{"compound": "TaMoSe2S2", "system": "sheet", "method": "r²SCAN", "enthalpy of formation [eV atom⁻¹]": -0.9}
{"compound": "Al3PAsSb", "space_group": "No. 156", "method": "GGA-PBE", "density [g cm⁻³]": 3.458, "average distance from each atom to its closest neighbor [Å]": 2.469, "length of lattice vector a [Å]": 4.113, "length of lattice vector c [Å]": 10.11, "average distance from the Al site to its 4 nearest neighbors [Å]": 2.525}
{"compound": "Al8C3Si3", "space_group": "No. 8", "system": "biaxial ε∥ = -1%, (001) plane", "method": "GGA-PBE", "mean atomic volume [A^3/atom]": 16}
{"compound": "ErYAg6", "space_group": "No. 166", "method": "SevenNet-l3i5 (machine-learned potential)", "frequency of the lowest Γ-point optical mode (negative values denote imaginary frequencies) [cm-1]": 18.78}
{"compound": "4H-silicon", "space_group": "No. 194", "system": "biaxial ε∥ = +1%, (11-20) plane", "lab value": "unstrained Si (Fd-3m): volume 20.02 Å³/atom (298 K, diffraction)", "method": "CHGNet 0.3.0 (machine-learned potential)", "mean atomic volume [A^3/atom]": 21}
{"compound": "AuCuSn2", "space_group": "No. 156", "system": "uniaxial strain ∥ [0001]: -2%", "method": "DFT-LDA", "remark": "doubtful", "strain energy [meV/atom]": 4.410}
{"compound": "Sc3Al2N5", "space_group": "No. 12", "system": "uniaxial strain ∥ [100]: -0.75%", "method": "PET-OMAD-S (machine-learned potential)", "mean atomic volume [A^3/atom]": 10}
{"compound": "InGaS2", "space_group": "No. 187", "method": "r²SCAN+D4", "hole effective mass (harmonic mean over directions) [m₀]": 0.406}
{"compound": "L12 Ag3Au", "space_group": "Pm-3m", "method": "GGA-PBE", "enthalpy of formation [eV atom⁻¹]": 0.0}
{"compound": "NaBiV2O7", "space_group": "No. 5", "method": "GGA-PBEsol", "density [g cm⁻³]": 4.479, "average distance from each atom to its closest neighbor [Å]": 1.811, "length of lattice vector a [Å]": 7.339, "b lattice parameter [Å]": 9.196, "length of lattice vector c [Å]": 4.993, "∠(a, c) of the conventional cell [degrees]": 101.2}
{"compound": "Hf4ZrC5", "space_group": "No. 166", "method": "r²SCAN", "computed band gap Eg [eV]": 0.0}
{"compound": "Pt3S2Se4", "space_group": "No. 12", "system": "biaxial ε∥ = -0.8%, (001) plane", "method": "PBE+D3(BJ)", "mean atomic volume [A^3/atom]": 19}
{"compound": "4H-zinc sulfide", "system": "biaxial ε∥ = -1.6%, (0001) plane", "lab value": "unstrained ZnS (4H, P63mc): band gap 3.85 eV", "method": "HSE06@PBE", "computed band gap Eg [eV]": 3.2}
{"compound": "GaAl5As6", "space_group": "No. 25", "system": "under uniaxial strain of +2% in the [010] direction, other dimensions fixed", "method": "GGA-PBE", "computed direct band gap [eV]": 1.364}
{"compound": "InAlN2", "space_group": "No. 156", "system": "biaxial ε∥ = +0.5%, (0001) plane", "method": "SevenNet-0 (machine-learned potential)", "strain energy [meV/atom]": 0.670, "average in-plane stress (tensile positive) [GPa]": 1.603}
{"compound": "Li4CuAsF3", "space_group": "No. 191", "method": "DFT-LDA", "DOS within ~0.2 eV of EF [states/eV per atom]": 0.438}